{"compound": "Zn3PtO5", "space_group": "Pmma", "system": "spin-paired calculation", "method": "r2SCAN", "calculated minimum direct energy gap [eV]": 1.84}
{"compound": "Bi2Mg9Te6", "space_group": "I213", "method": "r2SCAN+rVV10", "total magnetic moment per atom [μB per atom]": 0.00}
{"compound": "ordered Hg0.25Zn0.75Se0.75S0.25", "space_group": "Cm", "system": "light: lamp, lifetime: 1, gap: HSE06, bands: semilocal", "method": "a photovoltaic cell's simulation (drift-diffusion, with HSE06's gap and AMSET on r2SCAN's bands)", "power conversion efficiency under lamp illumination [%]": 30.1, "open-circuit photovoltage under lamp light [V]": 0.85, "short-circuit current per unit incident power under lamp illumination [mA/W]": 453, "J–V curve fill factor under lamp irradiation [%]": 78}
{"compound": "GdIn3O6", "space_group": "Ia-3", "method": "r2SCAN", "ρ [g cm⁻³]": 7.19, "formation energy with respect to competing phases [meV/atom]": 58, "cohesive energy [eV per atom]": 5.09}
{"compound": "Bi4Fe2O9", "space_group": "Pc", "method": "r2SCAN+U", "V/N [Å3/atom]": 14.8}
{"compound": "Sr2Al2SiO7", "space_group": "P21", "method": "r2SCAN", "ρ [g cm⁻³]": 3.79, "formation energy with respect to competing phases [meV/atom]": -22, "cohesive energy [eV per atom]": 6.27}
{"compound": "Fe2TiO5", "space_group": "C2/m", "method": "r2SCAN+U", "remark": "without LO-TO splitting", "highest-frequency Γ mode without LO–TO splitting [cm-1]": 790}
{"compound": "PrCd3O5", "space_group": "Cmcm", "method": "r2SCAN", "ΔE_f [eV per atom]": -1.74}
{"compound": "Ruddlesden-Popper Ba2RuO4", "method": "r2SCAN", "V/N [Å3/atom]": 15.5}
{"compound": "Co2B", "space_group": "Fddd", "method": "r2SCAN", "total magnetic moment per atom [μB per atom]": 0.92, "observed": "Co2B (I4/mcm): net moment 0.54 μB/atom (at a low temperature, by magnetometry, on a single crystal)"}
{"compound": "CoZrRuO6", "space_group": "P21", "method": "r2SCAN+U", "remark": "the magnetic order is undecided", "maximum magnetic moment on an individual atom [Bohr magnetons]": 1.36, "spontaneous magnetization [T]": 0.00}
{"compound": "La12Ti12As25", "space_group": "P3", "system": "spin-paired calculation", "method": "r2SCAN+rVV10", "ΔE_f [eV per atom]": -1.33}